Crystal & Space group & System & Method & Workfunction [eV] & lab value \\
\hline
BaNiSi2(011) surface & Pmmn & top layer Ba, then Si & r²SCAN & 2.59 & - \\
C15 LuFe2 & Fd-3m & (110) surface, ending in Fe over LuFe & r²SCAN & 3.80 & - \\
Gd2Ir3Al9(001) surface & Cmcm & top layer Gd2Al3, then 2 Al & r²SCAN & 3.73 & - \\
La2Al2I(10-10) surface & P63/mmc & top layer a half layer of La, then Al2I & r²SCAN+rVV10 & 3.11 & - \\
MoAl5(10-10) surface & P6322 & top layer MoAl3, then MoAl3 & r²SCAN & 4.09 & - \\
cubic perovskite BaMoO3(111) surface & Pm-3m & top layer a half layer of Mo, then BaO3 & r²SCAN & 3.08 & - \\
Au(110) surface & - & top layer a half layer of Au, then Au & r²SCAN & 5.01 & work function = 5.37 eV (fcc, (110) face) \\
Mg4Rh7P6 & Im-3m & (110) surface, ending in half a plane of Rh over Mg2RhP2 & r²SCAN & 3.85 & - \\
Nb2MoRh(101) surface & P4/mmm & top layer Nb, then Rh & r²SCAN & 3.98 & - \\
La3TiBi5 & P63/mcm & (10-11) surface, ending in Bi over La & r²SCAN+rVV10 & 4.04 & - \\
Rh2CuGa(111) surface & Fm-3m & top layer a half layer of Rh, then Cu & r²SCAN & 4.61 & - \\
HoMgSn(101) surface & I4/mmm & top layer Mg, then Ho & r²SCAN & 3.65 & - \\